Computed values

[GGA-PBEsol] TiTa in Cmmm: average volume per atom = 17.0 Å³/atom
[MACE-MPA-0 (machine-learned potential)] fluorite-type PtGa₂: isotropic shear modulus μ (Hill approximation) = 16.64 GPa, aggregate Young's modulus Y (VRH) = 47.01 GPa, elastic modulus C11 = 104.2 GPa, elastic modulus C12 = 82.25 GPa, elastic modulus C44 = 22.02 GPa
[GGA-PBE] LuNiGe2 in Immm: magnetic moment per atom = 0.00 μ_B/atom
[GGA-PBEsol] TaCoAl₂ in Fmmm, +1.6% axial strain in the [010] direction: unit cell dimension a = 5.348 Å, lattice parameter b = 5.454 Å, c-axis length = 7.924 Å, calculated density = 8.444 g/cc, mean NN distance = 2.674 Å, minimum first-shell distance around Al = 2.674 Å
[r²SCAN] W₃Ni₂ in Immm, same cell size and shape as Fe₃Ni₂: DOS near E_F (about ±0.2 eV) = 0.679 states/eV per atom
[GGA-PBEsol] In2SbAs in P-4m2: calculated density = 5.649 g/cc, mean NN distance = 2.715 Å, unit cell dimension a = 4.466 Å, c-axis length = 12.56 Å, average distance from the Sb site to its 4 nearest neighbors = 2.795 Å
[r²SCAN] Mg2CdZnO4 in Pm: bulk modulus B = 123 GPa
[LDA (VWN)] cubic perovskite cesium lead fluoride, 2 GPa: calculated bandgap energy = 2.61 eV
[GGA-PBE] TaSiC2 in P3m1, P3m1 order with 12% unlike pairs (remark: doubtful: it includes the strain energy of another functional's geometry): ΔE_f = -0.05 eV atom⁻¹
[HSE] Pb₂SSe in P2/m, (010) in-plane biaxial strain of -1%: calculated bandgap energy = 0.57 eV [experiment: unstrained PbS0.5Se0.5 (alloy, Fm-3m): band gap 0.33 eV (300 K)]
[GGA-PBE] Zr3Ti5Si8 in Pmm2, at 2 GPa: unit cell dimension a = 3.708 Å, lattice parameter b = 7.550 Å, c-axis length = 9.068 Å, calculated density = 4.824 g/cc, mean NN distance = 2.647 Å
[PET-OMat-S (machine-learned potential)] TaNbCo₄ in F4̄3m, +2% axial strain in the [001] direction: average volume per atom = 12.7 Å³/atom
[PET-OMat-S (machine-learned potential)] moissanite-6H (silicon carbide), initial symmetry P63mc, configuration 2: energy per atom referenced to the P3m1 structure = 0.07 meV per atom
[GGA-PBEsol] wurtzite GaN in P63mc, +3.6% biaxial strain in the (11-20) plane, other dimensions held: lowest optical-branch frequency at the BZ center (negative for an imaginary mode) = 138.2 cm^-1
[r²SCAN] CdSnHg2S4 in Pmmm: unit cell dimension a = 3.945 Å, lattice parameter b = 5.567 Å, c-axis length = 7.867 Å, calculated density = 7.308 g/cc, mean NN distance = 2.760 Å
[PET-MAD-S 1.6 (machine-learned potential)] antifluorite rubidium telluride: average volume per atom = 51.6 Å³/atom
[GGA-PBEsol] Sc₃InN₄ in C2/m: static dielectric constant = 45.2
[GLLB-SC] calcium chloride (CaCl₂) in Fm3̄m, (001) in-plane biaxial strain of +3%: calculated bandgap energy = 8.29 eV [experiment: unstrained CaCl2 (Pnnm): band gap 10.5 eV (single crystal, XPS and quantum yield)]
[WC] Ga₂PSb in P3m1, same cell size and shape as Ga₂AsSb: density of states at the Fermi energy = 0.083 states/eV per atom
[PBE+D3(BJ)] Cd₂SeS in P4̄m2, +2% axial strain in the [100] direction: CBM effective mass = 0.09 m₀
[r²SCAN] TaWC in P3m1: average volume per atom = 13.1 Å³/atom
[GFN1-xTB (tight binding)] GeSi11 in P-4m2, +1.2% biaxial strain in the (001) plane: average volume per atom = 22.4 Å³/atom
[GGA-PBE] La₂FeScO₆ in R3̄, +3% axial strain in the [0001] direction (remark: doubtful: the cells may be in different spin or electronic states, so their differences needn't come from the stated change): magnetic moment per atom = 0.25 μ_B/atom
[GGA-PBE] CdIn₂GeO₆ in P6̄m2 (remark: doubtful): minimum first-shell distance around Ge = 1.802 Å
[GGA-PBE] MnFeNi₆ in P4/mmm, (100) in-plane biaxial strain of +0.5%: average volume per atom = 11.3 Å³/atom
[PET-OMat-S (machine-learned potential)] Ga₄PAs₃ in I4̄2m, (001) in-plane biaxial strain of -1.5%: strain-induced change in total energy = 3.539 meV per atom, average in-plane stress (tensile positive) = -1.670 GPa
[GGA-PBEsol] Ga₂AsSb in Pmn2₁: isotropic shear modulus μ (Hill approximation) = 35.17 GPa, aggregate Young's modulus Y (VRH) = 87.81 GPa, ν (Hill average) = 0.248, calculated Vickers hardness (empirical relation) = 5.310 GPa, polycrystalline longitudinal elastic wave velocity v_l = 4.385 km s⁻¹, polycrystalline shear wave velocity = 2.537 km s⁻¹
[PET-MAD-S 1.6 (machine-learned potential)] MgSnPAs in R3m: isotropic shear modulus μ (Hill approximation) = 21.14 GPa, aggregate Young's modulus Y (VRH) = 55.82 GPa, elastic modulus C11 = 86.99 GPa, elastic modulus C12 = 43.70 GPa, elastic modulus C13 = 29.60 GPa, elastic modulus C33 = 87.10 GPa
[GGA-PBE] La₅YO₉ in P3m1 (remark: doubtful): harmonic mean of the directional hole effective masses = 4.497 m₀
[PBEsol+D3(BJ)] Zn5Se4Te in I-4m2: ΔE_f = -0.53 eV atom⁻¹
[GGA-PBEsol] cubic BaTiO3 in Pm-3m, +2.25% shear strain between [110] and [001]: mean NN distance = 2.152 Å, minimum first-shell distance around O = 1.991 Å, d_max from O to its first coordination shell = 1.991 Å
[r²SCAN] Hf₃Nb₃C₄ in P3m1, 16 GPa: unit cell dimension a = 3.129 Å, c-axis length = 15.48 Å, calculated density = 10.91 g/cc, mean NN distance = 2.169 Å, minimum first-shell distance around Nb = 2.132 Å, d_max from Nb to its first coordination shell = 2.141 Å